Computed values

* Ni<sub>2</sub>ErP<sub>2</sub> (space group #139): DFT (r2SCAN) ρ(300 K) 17.2 μΩ cm
* Y<sub>4</sub>O<sub>4</sub>S<sub>3</sub> (space group #38): r2SCAN, static, by perturbation theory maximum static SHG coefficient for parallel polarizations 8.59 pm/V, static powder d<sub>eff</sub> 4.907 pm/V
* magnesium thioaluminate (MgAl<sub>2</sub>S<sub>4</sub>) (space group #227): DFT (r2SCAN) volume 18.9 Å3/atom; vs experiment: MgAl2S4 (Pnma): volume 19.10 Å³/atom (diffraction)
* thortveitite-type scandium pyrosilicate, temperature: 300: DFT (r2SCAN) κ<sub>L</sub> along the highest-κ direction at 300 K (r2SCAN, BTE) 10.73 W/m·K, mean κ<sub>lat</sub> at 300 K with no phonon–isotope scattering (r2SCAN phonon BTE) 9.92 W/m·K, fractional four-phonon contribution to the inverse lifetime of heat-carrying phonons at 300 K from Boltzmann transport theory at the r2SCAN level 15.1 %, phonon mean-free-path at a normalised accumulated thermal conductivity of 0.5 at 300 K (Peierls–Boltzmann equation, r²SCAN) 43.9 nm, κ<sub>ph</sub>,a (300 K, r2SCAN BTE) 9.95 W/m·K, b-axis κ<sub>l</sub> at T = 300 K obtained by solving the BTE with the r²SCAN functional 9.26 W/m·K; vs experiment: thermal conductivity 9.3 W/(m K) (polycrystal, 295 K, steady-state thermoreflectance)
* HfNbO4 (space group I41md): DFT (r2SCAN) max. atomic moment 0.46 Bohr magnetons, saturation magnetisation μ_0M_s 0.00 T
* Ni<sub>2</sub>Hf<sub>3</sub>Si<sub>3</sub> (space group #63), (001) surface, no spin: DFT (r2SCAN) γ<sub>surf</sub> 2.28 J/m²
* GaZr<sub>3</sub>C<sub>2</sub> (space group #194), (20-21) surface: DFT (r2SCAN) γ<sub>surf</sub> 2.01 J/m²
* double perovskite MnMgLa<sub>2</sub>O<sub>6</sub>, gap: HSE06, wavelength: 193, thickness: 500: r2SCAN+U with independent particles and HSE06's gap, at long wavelengths static refractive index in the independent-particle approximation 2.19, static birefringence Δn (IPA) 0.025